DFT results

With r2SCAN, we obtain for Sr-site Y in Al1 Ba1 F1 O4 Sr2 in I4/mcm (1/8 substitution) a computed width of the largest electronic gap close to E_F of 4.300 eV and a computed E_LUMO − E_HOMO of 0.595 eV.
As measured, CdCr2S4 (Fd-3m) has an optical gap of 1.57 eV (optical absorption edge at room temperature). With LDA, we obtain for cadmium chromium sulfide in I4₁/amd a computed width of the largest electronic gap close to E_F of 0.302 eV and a computed E_LUMO − E_HOMO of 0.302 eV.
When AgCd2GaS4 (Pmn21) is measured, the band gap is 2.15 eV (300 K). Calculations on wurtz-stannite AgCd₂GaS₄ with MVS yield a computed width of the largest electronic gap close to E_F of 2.169 eV and a computed E_LUMO − E_HOMO of 2.169 eV.
Experiment gives undoped SiC (2H, P63mc) a band gap of 3.3 eV (indirect). With LMBJ, we obtain for Si-site Ir in 2H-silicon carbide (4.17% Ir-doped) a computed width of the largest electronic gap close to E_F of 1.676 eV and a computed E_LUMO − E_HOMO of 0.000 eV.
Calculations on CsLaPbF6 in P3 with HSE06 yield a computed width of the largest electronic gap close to E_F of 6.705 eV and a computed E_LUMO − E_HOMO of 6.705 eV.
With N12, we obtain for monoclinic LaTaO4 in P21/c a computed width of the largest electronic gap close to E_F of 3.393 eV and a computed E_LUMO − E_HOMO of 3.393 eV.
With HSE06, we obtain for a neutral K vacancy defect (site 1 of 2) in I4 In1 K2 Na1 in P2/m (32-atom simulation cell) a computed width of the largest electronic gap close to E_F of 2.279 eV, a computed E_LUMO − E_HOMO of 0.729 eV, a total spin magnetic moment of the cell of 1 μ_B and a max. atomic spin moment m_s of 0.360 μ_B.
Calculations on In2 K4 O7 P1 Sc2 in Cm (closely spaced dopants) with MS-B86bl yield a computed width of the largest electronic gap close to E_F of 1.838 eV and a computed E_LUMO − E_HOMO of 1.838 eV.
With WC, we obtain for Ag1 I1 Te3 in Pmna a computed width of the largest electronic gap close to E_F of 0.904 eV and a computed E_LUMO − E_HOMO of 0.904 eV.
With HSE06, we obtain for a 2D form of I2 Mg2 Se1 a computed width of the largest electronic gap close to E_F of 3.520 eV and a computed E_LUMO − E_HOMO of 3.520 eV.
With DD-r2SCANH, we obtain for Bi2InFeO6 in R3 a computed width of the largest electronic gap close to E_F of 3.300 eV, a computed E_LUMO − E_HOMO of 3.300 eV and a max. atomic spin moment m_s of 4.188 μ_B.
Experimentally, La2 Mo1 O6 (I-42m) has a band gap of 3.65 eV (powder, absorption edge from reflection spectrum). With r2SCAN0, we obtain for La2 Mo1 O6 in P2₁/c a computed width of the largest electronic gap close to E_F of 4.924 eV and a computed E_LUMO − E_HOMO of 4.924 eV.
Calculations on a neutral O interstitial defect in Ba1 Fe1 H8 Mg2 in P3̄m1 (36-atom simulation cell) with AM05+U yield a computed width of the largest electronic gap close to E_F of 2.630 eV and a computed E_LUMO − E_HOMO of 2.630 eV.
Experimentally, undoped ZrV2O7 (Pa-3) has an optical gap of 2.05 eV (ceramic, 298 K, UV-vis absorption). With N12-SX, we obtain for Zr-site W in cubic zirconium vanadate in Pa3̄ (1/4 substitution) (remark: doubtful: the k-mesh, or the interpolation on it, may be too coarse) a computed width of the largest electronic gap close to E_F of 2.740 eV.
Calculations on a neutral Ti vacancy (7-fold site) in Ti2Ru3Sb2 in R3m (28-atom cell) with r2SCAN yield a computed width of the largest electronic gap close to E_F of 0.221 eV and a computed E_LUMO − E_HOMO of 0.000 eV.
With SCAN, we obtain for Ga2Al4P3Sb3 in P-4m2 a computed width of the largest electronic gap close to E_F of 0.699 eV and a computed E_LUMO − E_HOMO of 0.699 eV.